Computed values

[DFT-r2SCAN] Al2NiRh [No. 123], at a pressure of 6 GPa: volume = 12.2 Å³ per atom
[PBE+U] CoP2O4 [No. 135]: magnetic moment per atom = 0.00 μB per atom
[DFT (LDA)] 1T-tantalum disulphide, -1% uniaxial strain parallel to [1-100]: volume = 17.6 Å³ per atom [measured: unstrained TaS2 (Fmm2): volume 35.06 Å³/atom (diffraction)]
[r²SCAN+D3(BJ)] In4Ga3AlN8 [Pm] (remark: doubtful: it includes the strain energy of another functional's geometry): enthalpy of formation = -0.44 eV per atom
[DFT-HSE06] MgCoO2 [R-3m]: magnetic moment per atom = 0.75 μB per atom
[r²SCAN+D3(BJ)] SnIn2CdO6 [No. 187] (remark: doubtful: it includes the strain energy of another functional's geometry): enthalpy of formation = -1.55 eV per atom
[DFT (LDA)] MoWSeSTe2 [No. 156]: hole eff. mass (directional harmonic avg.) = 1.107 m_0
[RPBE] Ge3Si2C [No. 156], under biaxial strain of -1% in the (11-20) plane: calculated bandgap = 0.00 eV
[DFT-PBE] R8 germanium, at a pressure of 2.5 GPa: volume = 20.8 Å³ per atom [measured: Ge (Fd-3m) at ambient pressure: volume 22.63 Å³/atom (298 K, diffraction)]
[PET-OMat-S (machine-learned potential)] α-cobalt metal [No. 194]: Hill shear modulus = 93.18 GPa, aggregate Young's modulus Y (VRH) = 231.8 GPa, C11 = 285.4 GPa, C12 = 101.0 GPa, C13 = 65.57 GPa, C33 = 320.6 GPa [measured: shear modulus 76.3 GPa, Young's modulus 206 GPa (hcp), C11 307 GPa (hexagonal, single crystal, 298 K, adiabatic), C12 165 GPa (single crystal, 300 K), C13 103 GPa (hcp), C33 358 GPa (hexagonal, single crystal, 298 K, adiabatic)]
[r²SCAN+rVV10] ScAlBN3 [P3m1]: lowest optical phonon frequency at Γ (imaginary shown as negative) = -71.71 1/cm
[DFT-PBE] CuAg3Cl2Br2 [No. 166], at a pressure of 2 GPa (remark: doubtful: the gap is so narrow that the bands may be crossed or inverted): calculated bandgap = 0.09 eV